Calculated properties

Compound & Space group & System & Theory & Remark & Result & measured \\
\hline
MnVAlB2 & C2/m & - & MACE-MPA-0 (machine-learned potential) & - & transverse speed of sound in a polycrystal 5.085 km/s; elastic Debye temperature 789.7 K & - \\
rhombohedral Ga$_{3}$P$_{3}$H$_{2}$ & R3m, #160 & - & LDA & - & volume 16.6 Å³/atom & - \\
monoclinic PbSnSi$_{6}$C$_{4}$Ge$_{4}$ & Pm, #6 & - & PBE & doubtful: the cell and its end members may not have kept one structure & energy of mixing from SnSi3C2Ge2 and PbSi3C2Ge2 in the Pm structure 42.00 meV/atom & - \\
cubic CoScTe & F$\bar{4}$3m, #216 & (110) facet, 10.7 Å film & PET-OMat-S (machine-learned potential) & - & surface energy 1.07 J/m2 & - \\
monoclinic ordered SnSi$_{0.5}$Ge$_{2.5}$Pb & C2, #5 & - & PBEsol & - & mean distance from Si to its 4 nearest neighbours 2.419 Å; mean distance from Pb to its 4 nearest neighbours 2.723 Å & - \\
2H-VTe2 & P63/mmc & sheet, 1 layer & LDA & doubtful: it includes the strain energy of another functional's geometry & cleavage energy 0.30 J/m2 & - \\
tetragonal ordered ZnS$_{0.25}$Se$_{0.25}$Te$_{0.5}$ & P$\bar{4}$2m, #111 & neutral native S interstitial (S$_\text{i}$), 32-atom cell & PBEsol & - & calculated widest gap near the Fermi level 1.222 eV; calculated gap between filled and empty levels 1.222 eV & - \\
Pt3Zn3Sn2 & Pmm2 & - & optB88-vdW & - & density of states within about 0.4 eV of the Fermi level 0.341 states/eV per atom & - \\
MoPO5 & P4/n & neutral P antisite on the Mo site, supercell size: 28 atoms & PBEsol & - & largest shift of a host atom 0.300 Å & - \\
rutile TiO$_{2}$ & P4$_{2}$/mnm, #136 & (100) facet, 9.2 Å film & WC & - & ionization energy 7.66 eV & TiO2 (P42/mnm): ionisation energy 7.36 eV (single crystal, (001) face, photoelectron spectroscopy) \\
InGa2AlPN3 & Pm & - & MACE-MPA-0 (machine-learned potential) & - & volume 14.4 Å³/atom & - \\
Ta3Nb3CN5 & Pm & - & r2SCAN & - & density 10.82 g/cm³; mean distance to the nearest neighbour 2.085 Å; lattice constant a 5.217 Å; lattice constant b 2.916 Å; lattice constant c 9.115 Å; β of the conventional cell 90.04 ° & - \\
awaruite (Ni$_{3}$Fe) & - & (111) facet, 8.1 Å film & PBE & - & work function 4.75 eV & - \\
Co3Cu2 & Immm & (001) surface, 12.6 Å film & MACE-MPA-0 (machine-learned potential) & - & surface energy 1.59 J/m2 & - \\
monoclinic GeSi$_{2}$N$_{4}$ & Pm, #6 & Sb substitutional on Si (Sb$_\text{Si}$) (site 3 of 4), 12.5% Sb & PBE & - & lattice constant a 7.877 Å; lattice constant b 3.053 Å; lattice constant c 7.976 Å; mean distance from the doped site to its 4 nearest neighbours 2.070 Å; change in volume per atom 4.568 % & - \\
monoclinic Sn$_{3}$HfSe$_{2}$S$_{6}$ & C2/m, #12 & - & revPBE & - & mean electron effective mass 0.50 m_e & - \\
monoclinic Li$_{3}$Na$_{3}$Cl$_{4}$I$_{2}$ & P2/m, #10 & - & HSE06@PBE & - & calculated widest gap near the Fermi level 3.970 eV; calculated gap between filled and empty levels 3.970 eV & - \\
monoclinic SnTi$_{2}$ZrTe$_{8}$ & P2/m, #10 & free-standing 2D crystal, 2 layers & PBE+D3(BJ) & - & calculated band gap 0.00 eV & - \\
cubic ordered Si$_{0.375}$Ge$_{0.625}$ & P$\bar{4}$3m, #215 & - & GFN1-xTB (tight binding) & - & bulk modulus 74 GPa & - \\
fcc Ru & - & - & PBEsol & - & Poisson's ratio (Hill average) 0.259; longitudinal speed of sound in a polycrystal 6.962 km/s; transverse speed of sound in a polycrystal 3.973 km/s; elastic Debye temperature 553.9 K & Ru (P63/mmc): Debye temperature 600 K (0 K); Ru (hcp, P63/mmc): Poisson's ratio 0.25 (298 K, annealed), longitudinal speed of sound 6534 m/s, transverse speed of sound 3740 m/s \\
Ta2Mo3 & Fmmm & - & EAM (force field) & - & bulk modulus 233 GPa & - \\
trigonal MoTaN$_{2}$ & P$\bar{3}$m1, #164 & (10$\bar{1}$0) facet, 7.5 Å film & PBEsol & - & mean distance to the nearest neighbour 2.122 Å; distance between the film's outermost nuclei 6.228 Å; shortest distance between two atoms 2.089 Å & - \\
tetragonal PtLaGe & I4$_{1}$md, #109 & (110) facet, 7.6 Å film & WC & - & work function 3.59 eV & - \\
HfSSe & P3m1 & P substituting for Se, 1 in 9 & r²SCAN+D3(BJ) & doubtful & net spin moment of the cell 0.480 μB; largest spin moment on one atom 0.078 μB & - \\